Calculated properties

| formula | space group | case | functional | remark | result | measured |
|---|---|---|---|---|---|---|
| GaAl2N3 | Cm | neutral N vacancy (site 6 of 6), 24-atom cell, from the pure elements | DFT-PBE | - | formation enthalpy 5.0 eV | - |
| Bi4S3Te3 | P-1 | - | HSE03 | - | calculated largest energy gap near the Fermi level 0.430 eV; calculated E_LUMO − E_HOMO 0.430 eV | Bi2Te1.5S1.5 (alloy, R-3m): band gap = 0.2 eV (ARPES at 10-80 K) |
| TiCoPtAl | Pmmm | - | PET-OMat-S (machine-learned potential) | doubtful: it relaxed to a cell whose proportions differ from the given one's by over 8% | formation enthalpy -0.7 eV per atom | - |
| (001)-oriented MnFe₂Co₂ surface | C2/m | 4.4 Å slab | DFT-PBEsol | - | surface energy 3.0 J/m^2 | - |
| (10-10)-oriented wurtzite ZnTe surface | P6₃mc | 3.7 Å slab | HSE06@PBE | - | ionisation energy 5.8 eV | ZnTe (F-43m): ionisation energy = 5.79 eV |
| Ge₅Si₂ | C2/m | antimony substitutional on germanium (SbGe) (site 1 of 5), 10% Sb doping | DFT-PBEsol | - | a-axis lattice constant 13.35 angstrom; lattice parameter b 4.029 angstrom; unit cell dimension c 12.03 angstrom; average bond length at the dopant site (4 nearest neighbors) 2.634 angstrom; volume change per atom 4.190 % | - |
| NbMoCN | P3m1 | - | DFT-PBE | - | single-crystal elastic constant C33 611.5 GPa; single-crystal elastic constant C44 176.6 GPa; Voigt-Reuss-Hill Poisson ratio ν_VRH 0.261 | - |
| W₃MoTe₃Se₅ | Pm | - | DFT (LDA) | - | mean density of states in a window of roughly ±0.4 eV centred on E_F 0.288 states/eV per atom | - |
| GeSb2Se4 | - | neutral Ge vacancy in a sheet, 28-atom cell | DFT (LDA) | doubtful | total magnetization of the cell 0.140 μ_B; largest atomic spin magnetic moment 0.016 μ_B | - |
| (001)-oriented Ni₃Al₄ surface | C2/m | 4.5 Å slab | DFT-PBEsol | - | surface energy 1.6 J/m^2 | - |
| C15 Be₂Cu | - | nickel substitutional on copper (NiCu), 1 out of 8 | DFT-r2SCAN | doubtful: it includes the strain energy of another functional's geometry | ΔE_sub -0.6 eV | - |
| baddeleyite-type TaNO | - | fluorine substitutional on oxygen (FO), 1 out of 8 | DFT-PBE | - | a-axis lattice constant 5.016 angstrom; lattice parameter b 5.070 angstrom; unit cell dimension c 5.241 angstrom; average bond length at the dopant site (3 nearest neighbors) 2.201 angstrom; volume change per atom 0.618 % | - |
| Cd₂ZnTe₃ | P3m1 | mercury substitutional on cadmium (HgCd) (site 1 of 2), 1 out of 8 | DFT-HSE06 | - | calculated largest energy gap near the Fermi level 1.476 eV; calculated E_LUMO − E_HOMO 1.476 eV | - |
| Pt3CuAl4 | R3 | neutral Al vacancy (next to 2 Cu and 5 Pt), 32-atom cell, from the pure elements | AM05 | doubtful: it includes the strain energy of another functional's geometry | formation enthalpy 2.1 eV | - |
| (010)-oriented double perovskite Sr₂ZnWO₆ surface | P2₁/c | 8.4 Å slab | PBE0@PBE | - | ionisation energy 7.5 eV | - |
| (001)-oriented C49 TiSi₂ surface | - | 7.1 Å slab | DFT-PBE | - | mean density of states in a window of roughly ±0.2 eV centred on E_F 0.452 states/eV per atom | - |
| CaBAs | C2/m | (010) surface, 5.3 Å film | DFT-r2SCAN | doubtful | mean density of states in a window of roughly ±0.2 eV centred on E_F 0.339 states/eV per atom | - |
| Ni | Fm-3m | (111) surface, 5.9 Å film | DFT (LDA) | - | magnetization M 0.7 μ_B/atom | - |
| MoSi₂C₃ | P3m1 | neutral interstitial copper (Cuᵢ), 24-atom simulation cell | DFT-PBE | - | mean density of states in a window of roughly ±0.4 eV centred on E_F 0.315 states/eV per atom | - |
| PtS₂ | P-3m1 | two-dimensional crystal, layer count 1 | DFT (LDA) | - | calculated electronic band gap 1.7 eV | PtS2 (1T layered, P-3m1): band gap = 1.03 eV (few layers, film, 3.8 nm, 77 K, STS) |
| (110)-oriented rutile SnO₂ surface | - | 13.5 Å slab | DFT-PBEsol | - | average nearest-neighbor distance 2.032 angstrom; distance between the top and bottom atomic planes of the slab 12.96 angstrom; minimum nearest-neighbour distance 1.991 angstrom | - |
| B20 CoSi | P213 | Fe substituting for Co, 1 in 16 | DFT-PBE | - | a-axis lattice constant 4.432 angstrom; average bond length at the dopant site (13 nearest neighbors) 2.535 angstrom; volume change per atom 0.118 % | - |
| (11-20)-oriented Cu₂AlGaO₄ surface | P-3m1 | 4.4 Å slab | DFT-PBE | - | ionisation energy 4.7 eV | - |
| Hf₄ZrCN₄ | R3m | - | MACE-MPA-0 (machine-learned potential) | - | single-crystal elastic constant C44 162.2 GPa; Voigt-Reuss-Hill Poisson ratio ν_VRH 0.265 | - |